First-principles data

1. K3P (0001) surface in P6_3/mmc, #194, film thickness 5.1 Å: HSE06@PBE valence band maximum below the vacuum level 2.5 eV
2. In3GaP4 in Cm, (010) surface, 10.2 Å film: PBEsol valence band maximum below the vacuum level 5.3 eV
3. SnCs2I6 (111) surface in Fm-3m, #225, film thickness 20.9 Å: revPBE+D3(BJ) valence band maximum below the vacuum level 5.4 eV; vs lab value: SnCs2I6 (Fm-3m): ionisation energy 5.94 eV (powder, 300 K, UPS)
4. ordered Hf0.5Zr0.5O2 (010) surface in P2_1/m, #11, film thickness 3.6 Å: HSE06@PBE valence band maximum below the vacuum level 7.4 eV
5. ordered Sc0.5In0.5N (10-10) surface in R-3m, #166, film thickness 3.8 Å: PBEsol valence band maximum below the vacuum level 4.4 eV
6. ZrHfN2Cl2, 2D form: HSEsol (remark: doubtful) valence band maximum below the vacuum level 7.4 eV
7. ordered Sc0.8In0.2N (010) surface in Immm, #71, film thickness 6.8 Å: r2SCAN valence band maximum below the vacuum level 3.9 eV
8. zinc-blende InSb (110) surface in F-43m, #216, film thickness 9.3 Å: PBEsol valence band maximum below the vacuum level 4.6 eV; vs lab value: ionisation energy 4.84 eV (single crystal, (110) face, 1x1 surface)
9. InBAs2 (11-20) surface in R3m, #160, film thickness 7.5 Å: LDA valence band maximum below the vacuum level 5.0 eV
10. Al4GaPAs4 (11-20) surface in R3m, #160, film thickness 4.0 Å: PBEsol+D3(BJ)-ATM valence band maximum below the vacuum level 5.6 eV
11. As in Cmce, sheet, 1 layer: LDA valence band maximum below the vacuum level 4.1 eV
12. ordered Ga0.5Al0.5P (100) surface in Pmn2_1, #31, film thickness 5.8 Å: PBEsol valence band maximum below the vacuum level 5.7 eV